{"compound": "(001)-oriented HfLi2Na2O4 surface", "space_group": "C2/m, #12", "system": "12.2 Å thick film", "method": "DFT-HSE06", "electron affinity [eV]": 0.9}
{"compound": "HfNbS6Zr", "space_group": "P312, #149", "system": "nanosheet, layer count 4", "method": "rVV10", "theoretical band gap E_g [eV]": 0.0}
{"compound": "Br2Cl4Cs2Mo", "space_group": "I4/mmm, #139", "system": "potassium-on-cesium substitution, 1 out of 8", "method": "DFT-r2SCAN", "theoretical largest spacing between adjacent energy levels near the Fermi level [eV]": 0.585, "theoretical occupied-unoccupied gap [eV]": 0.202}
{"compound": "(010)-oriented AuKSe surface", "space_group": "Cmcm, #63", "system": "12.2 Å thick film", "method": "optPBE-vdW", "ionization potential (IP) [eV]": 4.5}
{"compound": "MnNi6Zn", "space_group": "P-6m2", "system": "neutral Zn-on-Ni antisite (site 1 of 2), 24-atom cell", "method": "DFT-r2SCAN", "average DOS within approximately ±0.4 eV of the Fermi level [states/eV per atom]": 0.708, "spin polarisation near the Fermi level [%]": -45.37, "net spin magnetization integrated over the cell [μB]": 19.92, "largest on-site spin moment [μB]": 3.634}
{"compound": "AgAu3Sr2", "space_group": "Fmmm, #69", "method": "vdW-DF", "remark": "doubtful: it includes the strain energy of another functional's geometry", "heat of formation [eV/atom]": -0.7}
{"compound": "Cd4S3Se", "space_group": "Cm", "method": "evGW0@r²SCAN", "optical absorption threshold at 10 per micron [eV]": 3.332, "optical reflectivity at a wavelength of 589 nm [%]": 19.49, "refractive index at 589 nm": 2.570, "extinction coefficient κ (λ = 589 nm)": 0.151, "refractive index at 193 nm": 2.729, "extinction coefficient κ (λ = 193 nm)": 1.521, "observed": "CdSe0.25S0.75 (alloy, P63mc): refractive index = 2.32 (film, transmission)"}
{"compound": "AlBN2", "space_group": "P3m1, #156", "system": "germanium-on-boron substitution, 1 out of 9", "method": "revTPSS", "net spin magnetization integrated over the cell [μB]": 1, "largest on-site spin moment [μB]": 0.186}
{"compound": "TaIr", "space_group": "P4/mmm", "system": "neutral H interstitial, 32-atom cell", "method": "r²SCAN+SOC", "average DOS within approximately ±0.4 eV of the Fermi level [states/eV per atom]": 0.705}
{"compound": "Cd3HgS4", "space_group": "Pm-3m", "method": "WC", "volume [Å³ per atom]": 20}
{"compound": "Y3Cu", "space_group": "P4/mmm", "system": "(110) surface, 9.8 Å film", "method": "DFT-HSE06", "electron work function [eV]": 2.8}
{"compound": "Cu3IrMg4", "space_group": "P4/mmm, #123", "system": "neutral copper vacancy defect (site 1 of 3), pure-element reservoirs, 32-atom supercell", "method": "DFT-r2SCAN", "defect formation energy [eV]": 0.4}
{"compound": "niobium sesquioxide (Nb2O3)", "space_group": "C2/c, #15", "method": "r²SCAN+D3(BJ)-ATM", "remark": "doubtful: it includes the strain energy of another functional's geometry", "heat of formation [eV/atom]": -2.6}
{"compound": "HfO10V2W", "space_group": "P4, #75", "system": "neutral vanadium vacancy defect, periodic cell with 28 atoms", "method": "DFT-r2SCAN", "avg. 1NN radial relaxation around the defect (+ outward, − inward) [Å]": -0.023, "largest atomic shift in the host crystal [Å]": 2.218}
{"compound": "(100)-oriented B4Sc surface", "space_group": "P4/mbm, #127", "system": "13.8 Å thick film", "method": "DFT-HSE06", "theoretical band gap E_g [eV]": 0.0}
{"compound": "MnNi2", "space_group": "I41/amd, #141", "method": "PBEsol+DMFT", "largest screened d-shell local moment in the paramagnetic phase [μB]": 3.365, "highest instantaneous on-site magnetic moment of the d electrons [μB]": 3.561}
{"compound": "ZnTa2O6", "space_group": "C2/m", "method": "DFT-r2SCAN", "volume [Å³ per atom]": 12, "observed": "ZnTa2O6 (Pbcn): volume = 11.32 Å³/atom (diffraction)"}
{"compound": "CCl6SeSr6", "space_group": "P4/mmm, #123", "system": "neutral chlorine vacancy defect (site 1 of 3), pure-element reservoirs, 28-atom supercell", "method": "PET-OMat-S (machine-learned potential)", "defect formation energy [eV]": 4.5}
{"compound": "AuNi2Sn4", "space_group": "R-3m, #166", "method": "r²SCAN+rVV10", "average DOS within approximately ±0.2 eV of the Fermi level [states/eV per atom]": 0.341}
{"compound": "Al2PAs", "space_group": "R-3m", "system": "Sb substituting for As, 25% Sb", "method": "DFT (LDA)", "average DOS within approximately ±0.4 eV of the Fermi level [states/eV per atom]": 0.298}
{"compound": "Cd4HgS3Se2", "space_group": "R3m", "system": "(010) surface, 8.4 Å film", "method": "DFT-r2SCAN", "average nearest-neighbor distance ⟨d_NN⟩ [Å]": 2.525, "slab thickness between the outermost nuclei [Å]": 7.025, "minimum nearest-neighbour distance [Å]": 2.470}
{"compound": "(0001)-oriented AgBi6In12 surface", "space_group": "R-3, #148", "system": "9.2 Å thick film", "method": "DFT-HSE06", "electron work function [eV]": 3.9}
{"compound": "Hf3S2Se6V", "space_group": "Cm, #8", "method": "r²SCAN+D3(BJ)-ATM", "average DOS within approximately ±0.4 eV of the Fermi level [states/eV per atom]": 0.273, "spin polarisation near the Fermi level [%]": 61.47, "largest on-site spin moment [μB]": 1.297}
{"compound": "Au5SrZn", "space_group": "I-4m2, #119", "method": "PET-MAD-S 1.6 (machine-learned potential)", "remark": "without LO-TO splitting", "maximum zone-center phonon frequency (no LO-TO splitting) [1/cm]": 171}